SCAN predicts that BaCaAs2 [P-6m2] has a volume of 31.4 Å³ per atom.

LDA+SOC predicts that AsTi [P-6m2] (biaxially strained by -2% in the (0001) plane) has a theoretical band gap of 0.00 eV. When unstrained AsTi (P63/mmc) is measured, the band gap is 0 eV (metallic, no gap).